Calculated properties

PBE predicts that tetragonal BiGaO3 in I4/mcm, tetragonal (with the lattice vectors of LuGaO3) (remark: doubtful) has a harmonic mean of the directional hole effective masses of 1.721 m_e.

PET-OMAD-S (machine-learned potential) predicts that tetragonal NaAg2SbTe4 in I-42m, tetragonal has a volume of 34.3 Å³/atom.

PET-OMat-S (machine-learned potential) predicts that Pt7Sb in Fm-3m has a shear modulus (VRH average) of 31.56 GPa, a VRH Young's modulus of 90.01 GPa, an elastic stiffness constant C11 of 229.0 GPa, an elastic stiffness constant C12 of 190.4 GPa, an elastic stiffness constant C44 of 43.86 GPa and a Poisson's ratio from the Hill-averaged bulk and shear moduli of 0.426.

HSE06@PBE predicts that monoclinic CdZnGa4O8 in C2/m, monoclinic (-0.5% isotropic strain within the (001) plane) has a theoretical bandgap of 2.36 eV.

HSE06@PBE gives SnSiO4 in P-3m1 a theoretical bandgap of 3.51 eV.

HSE06 gives PbHgSSe in P4/mmm a theoretical bandgap of 0.00 eV.

PBE predicts that monoclinic Sn3WO8 in P2, monoclinic has a mass per unit volume of 6.997 g/cc, an average distance from each atom to its closest neighbor of 1.995 Å, a unit cell dimension a of 5.028 Å, a cell parameter along the b axis of 5.829 Å, a lattice constant c of 5.423 Å and a conventional unit cell angle β of 94.02 °.

r2SCAN gives AlInGa6Sb6As2 in Imm2 (-0.8% uniaxial strain along [010]) a volume of 28.1 Å³/atom.

PBE+SOC gives rhombohedral Al2PAs in R3m, rhombohedral a theoretical E_g (direct) of 2.036 eV.

MS2 predicts that tetragonal HfSnO4 in I41/a, tetragonal has a theoretical E_g (direct) of 3.505 eV.

PBEsol predicts that orthorhombic CuSbF4 in Cmmm, orthorhombic (at p = 8 GPa) has a volume of 13.4 Å³/atom.

PBE+rVV10L gives Al2B4N3As3 in P3m1 (on the lattice of Al2B4N3P3) (remark: doubtful) a mean density of states in a window of roughly ±0.4 eV centred on E_F of 0.300 states/eV per atom.

PBEsol predicts that beta-trisilicon tetranitride in P63/m, hexagonal (+2.25% isotropic strain within the (0001) plane) has a volume of 10.9 Å³/atom. When unstrained Si3N4 (P63/m) is measured, the volume is 10.42 Å³/atom (diffraction).

PBEsol gives spinel magnesium gallium oxide a mass per unit volume of 5.168 g/cc, an average distance from each atom to its closest neighbor of 1.981 Å, a unit cell dimension a of 8.365 Å and an average distance from the Mg site to its 4 nearest neighbors of 1.972 Å. Measurements on it find a density of 5.298 g/cm³ (spinel, X-ray density) and a = 8.3 Å (H1_1 (spinel type), diffraction).

HSE06 predicts that tetragonal Sr2TiRuO6 in P4/mmm, tetragonal (remark: doubtful: a missing or small moment may come from starting with too little spin, or none) has a highest spin magnetic moment among all atomic sites of 0.095 μB.

rSCAN predicts that monoclinic Cr2AlAs in P21, monoclinic (-1.5% isotropic strain within the (100) plane) (remark: doubtful) has a mean density of states in a window of roughly ±0.2 eV centred on E_F of 0.571 states/eV per atom, a spin polarization near the Fermi level of 8.99 % and a highest spin magnetic moment among all atomic sites of 2.216 μB.